formula & space group & theory & hydrostatic bulk modulus [GPa] & measured \\
\hline
Bi$_2$SnO$_5$ & No. 62 & r2SCAN & 52.9 & - \\
BiTa(P$_2$O$_7$)$_2$ & No. 14 & r2SCAN & 102 & - \\
Sr$_3$Fe$_2$GeO$_9$ & No. 164 & r2SCAN+U & 162 & - \\
BaTa$_2$Se$_6$ & No. 162 & r2SCAN+rVV10 & 33.2 & - \\
AuInS & No. 14 & r2SCAN & 37.3 & - \\
Sr2Bi2Se5 & P-3m1 & r2SCAN+rVV10 & 36.4 & - \\
YBO3 & P-1 & r2SCAN & 89.8 & YBO3 (monoclinic pseudo-vaterite, C2/c): bulk modulus 164 GPa (high-pressure powder XRD) \\
BaSr(O$_2$)$_2$ & No. 12 & r2SCAN & 42.2 & - \\
V$_{12}$Pt$_3$As & No. 47 & r2SCAN & 206 & - \\
V10Si6C & P-31m & r2SCAN & 214 & - \\
CuNbO$_3$ & No. 14 & r2SCAN & 180 & - \\
Zn2WO4 & C2/c & r2SCAN+U & 82.3 & - \\
antiperovskite Mg$_3$AsN & No. 221 & r2SCAN & 95.2 & - \\
CaAl$_4$Se$_7$ & No. 31 & r2SCAN+rVV10 & 23.0 & - \\
ThNI & No. 129 & r2SCAN+rVV10 & 26.2 & - \\
Mg$_2$SeS & No. 115 & r2SCAN & 54.5 & - \\